{"formula": "La2Mo2C3", "sg": "C2/m, no. 12", "case": "under biaxial strain of -1.5% in the (100) plane", "xc": "optB88-vdW", "atomic volume [Å³ per atom]": 16.4}
{"formula": "VW4Ge3", "sg": "I4/mcm", "xc": "DFT (PBEsol)", "atomic volume [Å³ per atom]": 14.6}
{"formula": "CoCu2O3", "sg": "Cmmm", "measured": "CoCu2O3 (Pmmn): volume 9.98 Å³/atom (diffraction)", "xc": "DFT (PBEsol)", "remark": "not the ground state", "atomic volume [Å³ per atom]": 9.7}
{"formula": "TiMoAs2", "sg": "Pmc21", "xc": "PET-OMat-S (machine-learned potential)", "atomic volume [Å³ per atom]": 16.8}
{"formula": "Mg4RuAg3", "sg": "P4/mmm, no. 123", "xc": "DFT (PBEsol)", "atomic volume [Å³ per atom]": 16.9}
{"formula": "Sr2MgCd3", "sg": "Cm, no. 8", "xc": "PET-OMat-S (machine-learned potential)", "atomic volume [Å³ per atom]": 30.4}
{"formula": "LiNbO3-type ZnSnO3", "sg": "R3c", "case": "+0.75% biaxial strain in the (11-20) plane", "xc": "HSE06 hybrid DFT", "atomic volume [Å³ per atom]": 11.4}
{"formula": "MgTi3Ru4", "sg": "R-3m, no. 166", "case": "under biaxial strain of +1% in the (0001) plane", "xc": "r2SCAN meta-GGA", "atomic volume [Å³ per atom]": 14.6}
{"formula": "RhNi2Cu2Al5", "sg": "P4mm, no. 99", "case": "under biaxial strain of +0.5% in the (001) plane", "xc": "DFT (PBEsol)", "atomic volume [Å³ per atom]": 12.5}
{"formula": "BaGa2P2O7", "sg": "R32, no. 155", "xc": "DFT (PBEsol)", "remark": "doubtful: the cell's symmetry or starting geometry may have kept it from a lower structure", "atomic volume [Å³ per atom]": 16.8}
{"formula": "α-cristobalite germanium oxide", "case": "under biaxial strain of +2.4% in the (100) plane", "measured": "unstrained GeO2 (P42/mnm): volume 9.26 Å³/atom (diffraction)", "xc": "MACE-MPA-0+D3(BJ) (machine-learned potential)", "atomic volume [Å³ per atom]": 15.6}
{"formula": "CoI3", "sg": "C2/m, no. 12", "case": "+0.8% uniaxial strain parallel to [010]", "xc": "rev-vdW-DF2", "atomic volume [Å³ per atom]": 30.6}